compound  space group  system  functional  remark  result  lab value
lithium manganese bromide Li2MnBr5  Cm, #8  Cd_Mn center, 1 out of 4  HSE12  -  computed widest gap near the Fermi level 1.688 eV; computed gap between filled and empty levels 0.924 eV; net spin moment of the cell 3 μB; largest spin moment on one atom 4.086 μB  -
Sc7NiCl12  R-3  Ca substituting for Sc (next to 6 Cl), 1 in 14  r²SCAN  -  lattice constant a 13.23 Å; lattice constant c 9.302 Å; mean distance from the doped site to its 6 nearest neighbours 2.705 Å; change in volume per atom 1.917 %  -
yttrium scandium gallium nitride Y2Sc3GaN6  C2/m, #12  (100) face, 13.7-Å-thick slab  HSE  -  ionization potential 3.46 eV  -
magnesium zinc gallium oxide MgZnGa4O8  R3m, #160  neutral Zn_Mg center, 56-atom simulation cell  GW (G0W0@HSE06)  -  computed widest gap near the Fermi level 4.726 eV; computed gap between filled and empty levels 4.726 eV  undoped MgZnGa4O8 (alloy, Fd-3m): band gap = 4.75 eV (optical absorption)
MgPt2Ga  P63/mmc  (10-10) surface, 11.0 Å film  r2SCAN+SOC  doubtful: it includes the strain energy of another functional's geometry  surface energy 1.68 J/m²  -
magnesium rhodium boride MgRh3B  Pm-3m, #221  neutral Va_B center, 35-atom simulation cell  HSE  -  density of states within about 0.4 eV of the Fermi level 0.623 states/eV per atom  -
indium gallium telluride InGaTe3  P21/c, #14  (001) face, 16.6-Å-thick slab  MACE-MPA-0 (machine-learned potential)  -  surface energy 0.22 J/m²  -
MgTi intermetallic  P4/nmm, #129  Zn_Mg center, 1 out of 18  r²SCAN  -  density of states within about 0.4 eV of the Fermi level 0.609 states/eV per atom  -
BaSrUNiO6  F-43m  -  HSE  -  elastic Debye temperature 384.7 K  -
chalcopyrite cadmium germanium arsenide  I-42d, #122  Al_Ge center, 1 out of 10  r2SCAN+SOC  doubtful: it includes the strain energy of another functional's geometry  substitution energy -0.54 eV  -
SiSbTe3  R-3, #148  -  PBEsol+D3(BJ)  doubtful: it includes the strain energy of another functional's geometry  energy of formation -0.04 eV per atom  -
double perovskite Sr2CoNbO6  Fm-3m, #225  neutral Nb_Co center, 40-atom simulation cell  r²SCAN  -  net spin moment of the cell 10 μB; largest spin moment on one atom 2.783 μB  -